Calculated properties

* tetragonal Sc3ZrIr2Rh2 (P4mm): r²SCAN cell volume per atom 17 Å³/atom
* orthorhombic Ti2NbN3 (Immm), ε_biax = -3% in the (010) plane: PET-MAD-S 1.6 (machine-learned potential) cell volume per atom 9 Å³/atom
* rhombohedral Ta2VFe3 (R-3m), moments aligned in the same direction: DFT-LDA (remark: doubtful) cell volume per atom 12 Å³/atom
* trigonal Sc2Zr3N4 (P-3m1): rSCAN cell volume per atom 13 Å³/atom
* trigonal Fe2Co3Ga (P-3m1), ε_biax = +2% in the (0001) plane: MACE-MPA-0 (machine-learned potential) cell volume per atom 12 Å³/atom
* monoclinic C6H4ClNO (P21), under 1 GPa: r2SCAN+D3(BJ) cell volume per atom 10 Å³/atom
* rhombohedral Pb2Cd2SSe3 (R3m): HSE cell volume per atom 33 Å³/atom
* tetragonal Li2CdSiTe4 (I-42m), ε_[001] = -1.5%, uniaxial: GGA-PBEsol cell volume per atom 29 Å³/atom
* orthorhombic ordered Ti0.25Zr0.75Co (Pmmm): GGA-PBEsol cell volume per atom 15 Å³/atom
* hexagonal AlB2 (P6/mmm): GGA-PBEsol cell volume per atom 8 Å³/atom
* n-butane (C4H10), ε_biax = -1.2% in the (001) plane: r2SCAN+D3(BJ) (remark: doubtful: two programs disagree under rVV10) cell volume per atom 7 Å³/atom
* monoclinic La4SnPTe2 (P2/m): GGA-PBEsol cell volume per atom 32 Å³/atom
* triclinic Ge2Te3 (P1): r²SCAN cell volume per atom 31 Å³/atom
* tetragonal Sr4PBiS (I4mm), under 2 GPa: HSE cell volume per atom 34 Å³/atom
* tetragonal Sr2Au4AgSn3 (P-4m2): PET-OMat-S (machine-learned potential) cell volume per atom 25 Å³/atom
* tetragonal Nb7Sn (I4/mmm): HSE cell volume per atom 18 Å³/atom
* rhombohedral Mg4SnSe5 (R-3m): SevenNet-l3i5 (machine-learned potential) cell volume per atom 22 Å³/atom
* trigonal MgCu2F6 (P-31m): CHGNet 0.3.0 (machine-learned potential) cell volume per atom 11 Å³/atom
* CuCd2AlTe4 (I-42m): PBE0 cell volume per atom 31 Å³/atom
* orthorhombic ordered NaBr0.5I0.5 (Imma): r²SCAN cell volume per atom 30 Å³/atom
* monoclinic TiSn2Pt2Se10 (C2/m), under 3 GPa: r2SCAN+D3(BJ) cell volume per atom 22 Å³/atom
* IrNiAg3Pt2 (Cm): SevenNet-l3i5 (machine-learned potential) cell volume per atom 16 Å³/atom
* monoclinic Pt3S3TeSe2 (Cm): GGA-PBEsol cell volume per atom 20 Å³/atom
* monoclinic K2SnSeTe (P21/m), ε_[010] = +0.75%, uniaxial: PET-OMAD-S (machine-learned potential) cell volume per atom 38 Å³/atom
* tetragonal PbHgZnTe3 (I4mm), under 2 GPa: GGA-PBEsol cell volume per atom 27 Å³/atom
* rhombohedral Ga4BN4As (R3m), under 1 GPa: r2SCAN+rVV10 cell volume per atom 12 Å³/atom
* ScHSSe (Cmc21): rev-vdW-DF2 cell volume per atom 21 Å³/atom
* orthorhombic Sc2TaCo (Imm2), ε_biax = +2% in the (010) plane: r²SCAN cell volume per atom 19 Å³/atom
* orthorhombic Sc2Ir2Al (Immm): HSE cell volume per atom 18 Å³/atom
* rhombohedral TiS2 (R-3m), under 4 GPa: BEEF-vdW cell volume per atom 20 Å³/atom [lab value: TiS2 (C2/m) at ambient pressure: volume 39.12 Å³/atom (diffraction)]
* orthorhombic AuNaS (Cmcm): PET-OMAD-S (machine-learned potential) cell volume per atom 23 Å³/atom
* tetragonal SnGe4S3Te2 (I4mm): SevenNet-0 (machine-learned potential) cell volume per atom 26 Å³/atom